TiSiC2 [P3m1, #156], -1% uniaxial strain along [0001] by PET-MAD-S 1.6 (machine-learned potential) (remark: without LO-TO splitting) => ω_max(Γ) 790 cm^-1
wurtzite Si0.5Ge0.5, -1.5% uniaxial strain along [1-100] by GFN1-xTB (tight binding) (remark: without LO-TO splitting) => ω_max(Γ) 341 cm^-1 [measured: Si0.5Ge0.5 (diamond-type random alloy, Fd-3m): highest zone-centre phonon = 490 cm⁻¹ (film, 300 K, Raman scattering)]
B2 ScMg, +1% uniaxial strain along [110] by PET-MAD-S 1.6 (machine-learned potential) (remark: without LO-TO splitting) => ω_max(Γ) 276 cm^-1
Sn3Ba2 [Immm, #71] by MACE-MPA-0 (machine-learned potential) (remark: without LO-TO splitting) => ω_max(Γ) 112 cm^-1
WNbS2Se2 [P-6m2, #187] by GFN1-xTB (tight binding) (remark: without LO-TO splitting) => ω_max(Γ) 433 cm^-1
ordered Hg0.5Zn0.5Te [R3m, #160], -1.2% biaxial strain in the (0001) plane by PBE (remark: without LO-TO splitting) => ω_max(Γ) 173 cm^-1
TiErC4 [Pmmm, #47] by PET-OMat-S (machine-learned potential) (remark: without LO-TO splitting) => ω_max(Γ) 1023 cm^-1
hcp Li [P63/mmc] by MEAM (force field) (remark: without LO-TO splitting) => ω_max(Γ) 252 cm^-1